InAuZr in F$\bar{4}$3m | HSEsol | volume 21.9 Å^3/atom
Sn$_{2}$SiGe$_{4}$C in Cm | r2SCAN meta-GGA | volume 21.8 Å^3/atom
BaRh2Sb2 in I4/mmm | DFT-LDA | volume 23.6 Å^3/atom
Zn$_{2}$HgTe$_{3}$ in C222$_{1}$ | r2SCAN meta-GGA | volume 30.7 Å^3/atom
Ag$_{3}$RbTe$_{2}$ in P$\bar{3}$m1 | GGA-PBEsol | volume 34.3 Å^3/atom; vs measured: Ag3RbTe2 (C2/m): volume = 28.47 Å³/atom (diffraction)
PtBaTe$_{6}$ in P$\bar{1}$ | HSE06 hybrid DFT | volume 43.2 Å^3/atom
Na3RbAg2Bi2 in Pm | PET-OMat-S (machine-learned potential) | volume 31.8 Å^3/atom
Ru5Ni in P4/mmm | GGA-PBEsol | volume 12.9 Å^3/atom
GaCuSTe in I2$_{1}$2$_{1}$2$_{1}$ | r2SCAN meta-GGA | volume 22.7 Å^3/atom
MoPt3 in I4/mmm | HSE06 hybrid DFT | volume 15.0 Å^3/atom
InGeSb in P2$_{1}$3 | PET-OMAD-S (machine-learned potential) | volume 26.2 Å^3/atom
ordered K$_{0.5}$Li$_{0.5}$AlSi in P4mm | GGA-PBEsol | volume 22.5 Å^3/atom